r²SCAN gives orthorhombic CdCoCe (space group Cmcm, no. 63) an unscreened Drude plasma frequency ħω_p of 3.60 eV, a smallest principal value of unscreened ħω_p of 1.36 eV, an energy of the lowest plasmon mode of 13.09 eV, a solar absorptance of an opaque sample of 39 %, a visible light transmittance of a 10 nm film of 15 % and a hyperbolic spectral bandwidth Δ(ħω) of 0.12 eV.

r²SCAN predicts that La2RhPdP2O2 (space group P-4m2) has a stiffness matrix element C11 of 195 GPa, a stiffness matrix element C12 of 62.5 GPa, a stiffness matrix element C13 of 72.5 GPa, a stiffness matrix element C33 of 121 GPa, a stiffness matrix element C44 of 36.6 GPa and a stiffness matrix element C66 of 48.0 GPa.

HSE06 predicts that Ba4NS (space group C2/m) has a calculated bandgap energy of 0.00 eV.

r²SCAN shifted to the HSE06 gap gives tetragonal PdRb2H4 (space group P4_2/mnm, no. 136) a RI at 589 nm (polarization ⊥ c) of 1.74 and a n_c(589 nm) of 1.76.

r²SCAN gives Ag8Au4Bi (space group Pmm2) a volume of 19.1 Å³ per atom.

r²SCAN gives rhombohedral ScYS2 (space group R-3m, no. 166) a Bader partial charge averaged over Y sites of 1.72 e, a Bader partial charge averaged over Sc sites of 1.63 e and a Bader partial charge averaged over S sites of -1.67 e.

r²SCAN+rVV10 predicts that orthorhombic AmCuRbS3 (space group Cmcm, no. 63) has a maximum spin moment within an atomic sphere of 5.57 μB and an energy difference E_non-AM − E_AM between the most stable non-altermagnetic and altermagnetic orders of -139 meV per magnetic atom.

r²SCAN gives rhombohedral MnZnSe2 (space group R3m, no. 160) a maximum spin moment within an atomic sphere of 4.23 μB.

r²SCAN predicts that cubic SnAgLaSr (space group F-43m, no. 216) has a distance between the nearest lanthanum and silver atoms of 3.40 Å, a distance between the nearest strontium and silver atoms of 3.40 Å and a distance between the nearest strontium and tin atoms of 3.40 Å.

r²SCAN gives tetragonal Al8PtY2 (space group P4/mmm, no. 123) a plasma frequency ω_p of 4.92 eV, an rms Fermi velocity ⟨v_F²⟩^(1/2) of 7.83 ×10⁵ m/s, a figure of merit ρ_0λ of 16.7 ×10⁻¹⁶ Ω m², a lowest plasma frequency ω_p of 2.98 eV, a Drude plasma energy (maximum over directions) of 5.64 eV and a product of bulk resistivity and mean free path (ρ_0λ) along the optimal axis of 13.1 ×10⁻¹⁶ Ω m².

r²SCAN predicts that tetragonal W5VTa4 (space group P4/mmm, no. 123) has an interband part of Im ε(ω) at a photon energy of 0.5 eV of 26, an interband part of Im ε(ω) at a photon energy of 0.75 eV of 21, an interband part of Im ε(ω) at a photon energy of 1 eV of 21, an interband part of Im ε(ω) at a photon energy of 1.25 eV of 21, an interband part of Im ε(ω) at a photon energy of 1.5 eV of 22 and an interband part of Im ε(ω) at a photon energy of 2 eV of 16.

HSE06 predicts that monoclinic FeMnRbCl5 (space group C2/c, no. 15) has a magnitude of the largest Mn magnetic moment within atomic spheres of 4.43 μB and a magnitude of the largest Fe magnetic moment within atomic spheres of 3.51 μB.

r²SCAN gives tetragonal Al12Ca (space group I4/mmm, no. 139) a Bader partial charge averaged over Ca sites of 1.35 e and a Bader partial charge averaged over Al sites of -0.11 e.

r²SCAN+U gives rhombohedral PbMoB2O6 (space group R-3, no. 148) an unsigned on-site spin magnetic moment (Mo, w/ SOC) of 1.17 μB and a total spin magnetic moment with spin-orbit coupling of 1.99 μB per formula unit.

r²SCAN gives tetragonal Sn2Ir2Ce (space group P4/nmm, no. 129) a volume of 21.6 Å³ per atom. Experiment gives Sn2Ir2Ce (P4/nmm) a volume of 20.33 Å³/atom (diffraction).

HSE06 gives monoclinic MgAgKBr4 (space group P2_1/m, no. 11) a calculated minimum direct energy gap of 4.24 eV and a calculated fundamental gap including spin–orbit effects of 4.18 eV.